DFT results

Crystal, Symmetry, Method, Shear modulus G [GPa], Young's modulus of elasticity [GPa], measured
CuIn2PS2, I-4m2, r²SCAN, 29, 76, -
ScGe₂, "Cmcm, No. 63", LDA, 69, 167, -
Li₂₃CuHf₁₂O₃₆, "C2, No. 5", r²SCAN, 64, 163, -
TlCuCd₂S₄, "Pmn2₁, No. 31", r2SCAN+rVV10, 19, 52, -
DyTm₃O₆, "R3, No. 146", r²SCAN, 74, 192, -
HgCdAs₄, "Pc, No. 7", r2SCAN+rVV10, 22, 57, -
Li₄CaLaSbTe₂Se, "P3m1, No. 156", r2SCAN+rVV10, 24, 60, -
HfZrNi6, P-6m2, r²SCAN, 83.2, 219, -
CuHgI₃, "C222₁, No. 20", r2SCAN+rVV10, 8, 22, -
Fe₂Si, "P-3m1, No. 164", r²SCAN, 149, 371, -
Ca₃La₂Ni₇, "P-3m1, No. 164", r2SCAN+rVV10, 16, 44, -
NbAl, "Cmmm, No. 65", r²SCAN, 75, 194, -
kesterite-type Cu₂ZnSiS₄, -, r²SCAN, 39, 101, -
La₁₁AgAl₆B₆₀, "Pmm2, No. 25", r²SCAN, 110, 265, -
TlLa4AlTiTa4O20, P21, r²SCAN, 69, 178, -
half-Heusler ScPtSn, -, r²SCAN, 41, 111, -
CaLuSi₂, "Pmmn, No. 59", r²SCAN, 57, 136, -
Nb₄VSi₃, "I4/mcm, No. 140", r²SCAN, 118, 296, -
SrIr₄Sn₆, "I-42m, No. 121", r²SCAN, 61, 157, -
TlAg2Zn2(AsO4)3, I41/acd, r²SCAN, 36, 98, -
Ta₃CdP₂S₂, "P-6m2, No. 187", r²SCAN, 41, 107, -
CaC2-type BaO₂, -, r²SCAN, 40, 102, -
La₂Ce₄O₁₁, "C2/m, No. 12", r²SCAN, 66, 174, -
AlB2-type UB₂, -, GGA-PBEsol, 230, 514, "shear modulus = 145.5 GPa (polycrystal, resonant ultrasound), Young's modulus = 316.3 GPa (polycrystal, resonant ultrasound)"